Computed values

crystal; space group; case; method; remark; result; measured
Si5GeN8; Cc; Ce substitutional on Si (Ce_Si) (site 2 of 5), 1 out of 10; HSE; -; "theoretical widest band gap in the vicinity of the Fermi level 3.623 eV; theoretical highest occupied to lowest unoccupied eigenvalue gap 3.623 eV"; -
SnGeO2; P4/nmm; neutral Sn monovacancy (V_Sn), supercell of 32 atoms; rev-vdW-DF2; -; "theoretical widest band gap in the vicinity of the Fermi level 1.215 eV; theoretical highest occupied to lowest unoccupied eigenvalue gap 0.000 eV"; -
GeSi3; Amm2; +0.75% biaxial strain in the (11-20) plane; GGA-PBE; -; "theoretical widest band gap in the vicinity of the Fermi level 0.283 eV; theoretical highest occupied to lowest unoccupied eigenvalue gap 0.283 eV"; -
cubic SrCl2; -; Br substitutional on Cl (Br_Cl), 1 out of 16; revPBE; -; "theoretical widest band gap in the vicinity of the Fermi level 5.390 eV; theoretical highest occupied to lowest unoccupied eigenvalue gap 5.390 eV"; undoped SrCl2 (Fm-3m): band gap 7.5 eV
Sn4S7Se; R3m; -; HSE06@PBE; -; "theoretical widest band gap in the vicinity of the Fermi level 1.672 eV; theoretical highest occupied to lowest unoccupied eigenvalue gap 1.672 eV"; -
Si; -; Sb on a lattice site (Sb_Si), 1 out of 32; optB86b-vdW; -; "theoretical widest band gap in the vicinity of the Fermi level 0.534 eV; theoretical highest occupied to lowest unoccupied eigenvalue gap 0.000 eV"; undoped Si (diamond, Fd-3m): band gap 1.11 eV (298 K)
SrCdF4; R-3m; -; WC; -; "theoretical widest band gap in the vicinity of the Fermi level 4.220 eV; theoretical highest occupied to lowest unoccupied eigenvalue gap 4.220 eV"; -
Mg3ZnO4; Pm-3m; Ga substitutional on Mg (Ga_Mg), 1 out of 12; r2SCAN+D3(BJ); -; "theoretical widest band gap in the vicinity of the Fermi level 2.475 eV; theoretical highest occupied to lowest unoccupied eigenvalue gap 0.000 eV"; -
CuCNSe; R3m; -; GGA-PBEsol; -; "theoretical widest band gap in the vicinity of the Fermi level 1.821 eV; theoretical highest occupied to lowest unoccupied eigenvalue gap 1.821 eV"; -
Zr2GeSiO8; I-4; neutral O monovacancy (V_O) (next to 1 Ge), supercell of 24 atoms; HSE; -; "theoretical widest band gap in the vicinity of the Fermi level 4.006 eV; theoretical highest occupied to lowest unoccupied eigenvalue gap 4.006 eV"; -
zinc-blende CdSe; -; neutral Se monovacancy (V_Se), supercell of 32 atoms; HSE06@PBE; -; "theoretical widest band gap in the vicinity of the Fermi level 2.231 eV; theoretical highest occupied to lowest unoccupied eigenvalue gap 2.231 eV"; undoped CdSe (sphalerite, F-43m): band gap 1.7 eV (300 K, direct)
KAlSiO4; P31c; In substitutional on Si (In_Si), 1 out of 6; revTPSS; -; "theoretical widest band gap in the vicinity of the Fermi level 4.278 eV; theoretical highest occupied to lowest unoccupied eigenvalue gap 0.000 eV"; -
GeSSe; C2; Si substitutional on Ge (Si_Ge), 1 out of 12; GGA-PBEsol; -; "theoretical widest band gap in the vicinity of the Fermi level 1.600 eV; theoretical highest occupied to lowest unoccupied eigenvalue gap 1.600 eV"; -
ZnI2O6; P21; Si substitutional on I (Si_I) (site 1 of 2), 12.5% Si doping; r²SCAN; -; "theoretical widest band gap in the vicinity of the Fermi level 2.916 eV; theoretical highest occupied to lowest unoccupied eigenvalue gap 0.317 eV"; undoped ZnI2O6 (P21): optical gap 3.9 eV (at room temperature, by optical absorption)
HfZr3O8; Pmm2; neutral O monovacancy (V_O) (site 6 of 6), supercell of 24 atoms; HSE06@PBE; -; "theoretical widest band gap in the vicinity of the Fermi level 3.404 eV; theoretical highest occupied to lowest unoccupied eigenvalue gap 1.967 eV"; -
AlIn3P4; P-43m; -; r²SCAN; -; "theoretical widest band gap in the vicinity of the Fermi level 1.687 eV; theoretical highest occupied to lowest unoccupied eigenvalue gap 1.687 eV"; AlIn3P4 (alloy, P63mc): band gap 2.05 eV (nanostructure, 300 K, cathodoluminescence)
TaMo2ReS8; Pmm2; -; DFT-LDA; -; "theoretical widest band gap in the vicinity of the Fermi level 0.491 eV; theoretical highest occupied to lowest unoccupied eigenvalue gap 0.491 eV"; -
Al4P3Sb; Cm; neutral P antisite on the Al site (P_Al) (site 4 of 4), supercell of 32 atoms; LAK; -; "theoretical widest band gap in the vicinity of the Fermi level 0.705 eV; theoretical highest occupied to lowest unoccupied eigenvalue gap 0.705 eV"; -
MgZnO2; C2; neutral Mg antisite on the Zn site (Mg_Zn) (site 2 of 3), supercell of 36 atoms; GGA-PBEsol; -; "theoretical widest band gap in the vicinity of the Fermi level 1.964 eV; theoretical highest occupied to lowest unoccupied eigenvalue gap 1.964 eV"; MgZnO2 (alloy, P63mc): band gap 4.5 eV (film)
Al2AsSb; P2; -; HSE06@PBE; -; "theoretical widest band gap in the vicinity of the Fermi level 1.709 eV; theoretical highest occupied to lowest unoccupied eigenvalue gap 1.709 eV"; -
InGa2Al3N6; P3m1; -; HSE; -; "theoretical widest band gap in the vicinity of the Fermi level 2.175 eV; theoretical highest occupied to lowest unoccupied eigenvalue gap 2.175 eV"; -
orthorhombic FeS2; -; Sb substitutional on S (Sb_S), 1 out of 16; GGA-PBE; -; "theoretical widest band gap in the vicinity of the Fermi level 0.286 eV; theoretical highest occupied to lowest unoccupied eigenvalue gap 0.000 eV"; -
CuAlCl4; P-42c; neutral Cu monovacancy (V_Cu), supercell of 24 atoms; GGA-PBEsol; -; "theoretical widest band gap in the vicinity of the Fermi level 3.575 eV; theoretical highest occupied to lowest unoccupied eigenvalue gap 0.000 eV"; undoped CuAlCl4 (P-42c): optical gap 4.39 eV (powder, diffuse reflectance)
ScIn2GaN4; P3m1; Sn substitutional on Ga (Sn_Ga), 1 out of 4; r2SCAN+rVV10; -; "theoretical widest band gap in the vicinity of the Fermi level 0.641 eV; theoretical highest occupied to lowest unoccupied eigenvalue gap 0.000 eV"; -
WSSe; -; P substitutional on Se (P_Se) in a sheet, 1 out of 12; GFN1-xTB (tight binding); -; "theoretical widest band gap in the vicinity of the Fermi level 2.058 eV; theoretical highest occupied to lowest unoccupied eigenvalue gap 0.000 eV"; -
coesite (SiO2); -; N substitutional on O (N_O) (site 3 of 5), 1 out of 16; PBE0@PBE; -; "theoretical widest band gap in the vicinity of the Fermi level 3.862 eV; theoretical highest occupied to lowest unoccupied eigenvalue gap 3.280 eV; net spin magnetization integrated over the cell 1 μB; maximum local spin moment 0.296 μB"; undoped SiO2 (phase not stated): band gap 9.0 eV (300 K)
reidite (ZrSiO4); I41/a; -; HSE; -; "theoretical widest band gap in the vicinity of the Fermi level 5.945 eV; theoretical highest occupied to lowest unoccupied eigenvalue gap 5.945 eV"; ZrSiO4 (body-centred tetragonal, I41/amd): band gap 6.5 eV (approximate experimental value)
W4S7Se; P3m1; -; HSE06+D3(BJ); -; "theoretical widest band gap in the vicinity of the Fermi level 1.284 eV; theoretical highest occupied to lowest unoccupied eigenvalue gap 1.284 eV"; -
Na3Cl2I; P-3m1; Se substituting for I, 1 in 4; PBE+D3; doubtful: the moment doesn't fit the electron count, so bands are partly filled on this k-mesh; "theoretical widest band gap in the vicinity of the Fermi level 2.402 eV; theoretical highest occupied to lowest unoccupied eigenvalue gap 0.000 eV"; -
Cu2Ga2S3Se; C2; -; GGA-PBEsol; -; "theoretical widest band gap in the vicinity of the Fermi level 0.558 eV; theoretical highest occupied to lowest unoccupied eigenvalue gap 0.558 eV"; CuGaS1.5Se0.5 (alloy, I-42d): optical gap 2.14 eV (absorption)
SiC; Imm2; N substituting for C, under +2.25% of biaxial strain in the (110) plane, 6.25% N; HSE; -; "theoretical widest band gap in the vicinity of the Fermi level 1.606 eV; theoretical highest occupied to lowest unoccupied eigenvalue gap 0.000 eV"; undoped SiC (2H, P63mc): band gap 3.3 eV
GeSb2Se2Te2; R3m; -; rev-vdW-DF2; -; "theoretical widest band gap in the vicinity of the Fermi level 0.293 eV; theoretical highest occupied to lowest unoccupied eigenvalue gap 0.293 eV"; -